We ran r²SCAN+rVV10 on TiP2S6 [R3] and found that its volume is 22 Å³/atom. In experiments on TiP2S6 (Fdd2), the volume is 24.13 Å³/atom (diffraction).

When TiAlCsS4 [I-4] is calculated with r²SCANh, the volume is 30 Å³/atom.

When CuCaO2Br [Cmmm] is calculated with r²SCANh, the volume is 18 Å³/atom.

We ran r²SCAN+rVV10 on Ag2BaTe2 [P-3m1] and found that its volume is 31 Å³/atom.

When K3Sb3O8 [P-3m1] is calculated with DFT (r2SCAN), the volume is 17 Å³/atom.

When Ag4SrSb2 [R-3m] is calculated with DFT (r2SCAN), the volume is 24 Å³/atom. Measurements on it find a volume of 23.19 Å³/atom (295 K, diffraction).

We ran DFT (r2SCAN) on Sn6Ba [Cmcm] and found that its volume is 34 Å³/atom.

When LaYAl2O6 [R32] is calculated with hybrid DFT (HSE06), the volume is 10 Å³/atom.